Calculated properties

According to DFT (r2SCAN), Al3Co (C2/m) has a modulus of rigidity (G) of 91 GPa and a modulus of elasticity of 222 GPa.
At the DFT (r2SCAN) level, Ga5NiY (P4/mmm) shows an average volume per atom of 17.2 Å³ per atom.
At the DFT (r2SCAN) level, neutral V_Ni in HfNi2Sb (P6_3/mmc) (μ_Ni at the Ni-rich limit) shows a defect formation enthalpy ΔH_f of 0.69 eV.
At the r2SCAN+rVV10 level, the (0 1 1) face of NbNd2KO6 (P2_1/c) (against: TiO2) (remark: about 0.7 eV more on a face of like energy; 4f levels left out) shows a semi-local DFT ionization potential (IP) of 4.11 eV and a semilocal electron affinity χ = E_vac − E_C of -0.05 eV.
At the r2SCAN+rVV10 level, Al2Zn2Ca (I4/mmm) shows a modulus of rigidity (G) of 43 GPa and a modulus of elasticity of 108 GPa.
At the DD-r2SCANH with spin-orbit coupling level, BeZnS2 (I-42d) shows a DD-r²SCANH E_g(min. direct) − E_g(fundamental) of 0.00 eV.
According to r2SCAN+U, Ti2Si2O7 (C2/m) has a crystal density of 3.60 g/cm^3 and an energy above the convex hull of competing phases of 3 meV atom⁻¹.
At the DFT (r2SCAN) level, the (2 0 1) face of Be2AuTi2 (P4/mbm) shows a specific surface energy of 2.37 J m-2.
According to r2SCAN+rVV10, SnMgK2Te4 (I-42m) has an E_form of -0.91 eV atom⁻¹.
At the DD-RSH-CAM with spin-orbit coupling level, Ga5CuSe8 (P-42m) shows a calculated minimum direct energy gap less the fundamental gap with the dielectric-dependent range-separated hybrid DD-RSH-CAM of 0.03 eV.
According to r2SCAN+rVV10, ZnCd3S4 (P-43m) has an average volume per atom of 23.5 Å³ per atom.
According to DFT (r2SCAN), Fe2BaAs2 (I4/mmm) has a bulk modulus of 60 GPa. In experiments on it, the bulk modulus is 65.7 GPa (tetragonal ThCr2Si2-type, 300 K, high-pressure synchrotron powder XRD).